DFT results

formula; symmetry; system; method; remark; result; measured
V4Al13Ge4; F-43m; -; DFT-PBE; -; heat of formation -0.16 eV atom⁻¹; -
Ti2SrPbO6; P4mm; -; DFT-r2SCAN; -; minimum optical phonon frequency ω_min at the Γ point (imaginary modes negative) -71.26 cm⁻¹; -
Nb4Ta3N7; I4/mmm; -1% biaxial strain parallel to (001); DFT-PBE; -; volume 10.7 Å3/atom; -
Ba3GeSe4; P4/mmm; -; PET-OMAD-S (machine-learned potential); -; minimum optical phonon frequency ω_min at the Γ point (imaginary modes negative) -134.4 cm⁻¹; -
1T-platinum disulfide; -; -3.6% biaxial strain parallel to (0001); rev-vdW-DF2; -; volume 18.4 Å3/atom; unstrained PtS2 (P-3m1): volume = 18.26 Å³/atom (diffraction)
Ti2ZrBa3O9; P4/mmm; [110], [001] shear strain component = +4.5%; rigid-ion Morse (force field); -; "energy difference ΔE with respect to the unstrained lattice 9.403 meV atom⁻¹; σ_shear 4.946 GPa"; -
HfSSe; -; isolated sheet; DFT (LDA); -; calculated band gap Eg 0.74 eV; -
ScGa3O6; Cm; -; DFT-HSE06; -; calculated band gap Eg 4.56 eV; -
Au3Ge; Fm-3m; at 15 GPa; DFT-PBEsol; -; volume 16.1 Å3/atom; -
chalcopyrite magnesium silicon nitride; -; under uniaxial strain of +3% in the [110] direction, other dimensions fixed; DFT-PBEsol; -; "mean distance to the closest neighbouring atom 1.852 angstrom; d_min(Mg–first shell) 2.116 angstrom; d_max from Mg to its first coordination shell 2.140 angstrom"; -
Al2InAsSb2; P3m1; -; DFT-PBE; -; heat of formation -0.18 eV atom⁻¹; -
SnGeSeTe; R3m; uniaxially strained by +2% along [0001]; DFT-PBE; -; mean strain normal to the load axis -0.397 %; -
Ga2InLuO6; Cm; -; MACE-MPA-0 (machine-learned potential); -; volume 12.9 Å3/atom; -
ordered Sn0.25Si0.75O2; Immm; -; DFT-PBEsol; -; "hole effective mass (harmonic mean over directions) 1.317 m0; G_VRH 149.5 GPa; polycrystalline Young's modulus (Hill) 375.5 GPa; ν (Hill average) 0.256; polycrystalline longitudinal elastic wave velocity vl 9.430 km s⁻¹"; -
AlInMgO4; Imma; -2.25% biaxial strain parallel to (001); DFT-r2SCAN; -; electron effective mass 0.33 m0; -
RbI; -; sheet; MACE-MPA-0 (machine-learned potential); without LO-TO splitting; top zone-centre optical mode 80 cm⁻¹; -
ordered Hf0.5Zr0.5O2; P2_1/m; +0.8% biaxial strain parallel to (001); DFT-PBEsol; -; electron effective mass 0.84 m0; -
Ca2PI; R-3m; uniaxially strained by -1.2% along [11-20]; HSE06@PBE; -; calculated band gap Eg 2.54 eV; -
Hg2AsI; R3m; on the lattice of Cd2AsI; DFT-PBE; -; N(E) within ~0.2 eV of EF 0.087 states/eV per atom; -
Mn3Co; P4/mmm; +1% biaxial strain in the (001) plane; DFT-PBE; doubtful; perpendicular strain ε⊥ along the (001) normal -0.864 %; -
weberite-type TaY3O7; C222_1; (001)-plane biaxial strain: +3%, cell clamped out of plane; DFT-PBEsol; doubtful; energy difference ΔE with respect to the unstrained lattice 21.00 meV atom⁻¹; -
NbZrY2; Pmm2; -; PET-MAD-S 1.6 (machine-learned potential); doubtful: it relaxed to a cell whose proportions differ from the given one's by over 8%; minimum optical phonon frequency ω_min at the Γ point (imaginary modes negative) 40.60 cm⁻¹; -
nantokite (copper(I) chloride); -; starting from the R3m structure; GFN1-xTB (tight binding); -; "G_VRH 12.60 GPa; polycrystalline Young's modulus (Hill) 35.32 GPa; energy relative to wurtzite -5.03 meV atom⁻¹; ν (Hill average) 0.401; polycrystalline longitudinal elastic wave velocity vl 4.410 km s⁻¹"; shear modulus = 8.78 GPa (zincblende, Hill average from single-crystal stiffnesses, ultrasonic pulse), Young's modulus = 24.8 GPa, Poisson's ratio = 0.396 (zincblende, Hill average from single-crystal stiffnesses, ultrasonic pulse), longitudinal speed of sound = 3.512 km/s (zincblende, Hill average from single-crystal stiffnesses, ultrasonic pulse)
CoMn2O3; Immm; -1.6% biaxial strain parallel to (001); MACE-MPA-0 (machine-learned potential); -; "energy difference ΔE with respect to the unstrained lattice 4.755 meV atom⁻¹; average of the two in-plane principal stresses (tension taken as positive) -4.249 GPa"; -
TeMoS6; P4/mmm; -; DFT-PBE; -; heat of formation 0.46 eV atom⁻¹; -
SnAgCu2; Fm-3m; +2.25% biaxial strain parallel to (001); WC; -; volume 15.4 Å3/atom; -
InBNP; R3m; -; PBE+D3(BJ); doubtful: the gap is so narrow that the bands may be crossed or inverted; calculated band gap Eg 0.05 eV; -
double perovskite BiNaCs2F6; -; -; PBEsol+D3(BJ); -; electron effective mass 1.52 m0; -
GeSiO4; P3; P3 order with 50% unlike pairs; SevenNet-0 (machine-learned potential); -; volume 17.1 Å3/atom; -
rubidium bromide; P6_3/mmc; -; revPBE+D3(BJ); -; heat of formation -1.95 eV atom⁻¹; RbBr (Fm-3m): formation enthalpy = -394.59 kJ/mol, or -2.0448 eV/atom (298 K)
Ag2Y; I4/mmm; -; DFT-PBEsol; -; volume 20.5 Å3/atom; -
Ca3ZnO4; P-6m2; -; HSE06@PBE; -; calculated minimum vertical band gap 3.808 eV; -